PBE+rVV10L run on MoReS₂Te₂, two-dimensional structure finished: density of states N(E) averaged over approximately EF ± 0.2 eV = 0.483 states/eV per atom
SevenNet-0+D3(BJ) (machine-learned potential) run on ice VIII (water), +5.4% [110]/[001] shear strain finished: strain energy Es = 0.587 meV atom⁻¹, τ = 0.615 GPa
r²SCAN run on Cu-Ag-Au-Sn compound CuAg₂AuSn₂ (P-3m1) finished: density of states N(E) averaged over approximately EF ± 0.2 eV = 0.336 states/eV per atom
GGA-PBE run on delta-NbNi₃ finished: density of states N(E) averaged over approximately EF ± 0.2 eV = 0.643 states/eV per atom
LDA run on Cl₄Cs₆O (R-3c) finished: electron effective mass = 0.36 m_e
r²SCAN run on platinum nickel silicide (PtNiSi₂) (P4mm) finished: density of states N(E) averaged over approximately EF ± 0.2 eV = 0.236 states/eV per atom, mean magnitude of the group velocity on the Fermi surface = 6.004 10⁵ m/s
HSE03 run on Cd₂Pb₂SeTe₃ (Pmmm) finished: calculated band-gap energy = 0.00 eV
AM05 run on Cd₆SSe₅ (P3m1) finished: average volume per atom = 27.6 A^3/atom
LDA run on V-Fe-Be compound VFe₂Be (Fm-3m) finished: average volume per atom = 9.7 A^3/atom
GGA-PBEsol run on Fe2CoNi5 (Pmmm), -1.6% biaxial strain in the (100) plane finished: magnetization M = 1.28 μ_B/atom
PBE+D3(BJ) run on GaIn₃Se₂Te₂ (Cm), uniaxial strain ∥ [100]: -1.5% finished: strain energy Es = 0.708 meV atom⁻¹, stress along the uniaxial loading direction (positive for tension) = -0.373 GPa
GGA-PBEsol run on Mo₂S₃Te, two-dimensional structure finished: calculated min. direct gap = 1.601 eV
GGA-PBEsol run on NaBH4 (Cmcm) finished: average volume per atom = 9.6 A^3/atom
r2SCAN+rVV10 run on silver cobalt antimonide (Ag₂CoSb) (Fm-3m) (remark: not the ground state; doubtful: it includes the strain energy of another functional's geometry) finished: formation energy = 0.39 eV per atom
GGA-PBEsol run on CaFeO₆Si₂ hedenbergite, uniaxial strain ∥ [001]: -1.5% finished: average volume per atom = 11.0 A^3/atom; vs expt.: unstrained CaFeO6Si2 (C2/c): volume = 11.23 Å³/atom (100 K, diffraction)
GGA-PBEsol run on barium hydride chloride (P6₃/mmc) finished: formation energy = -1.61 eV per atom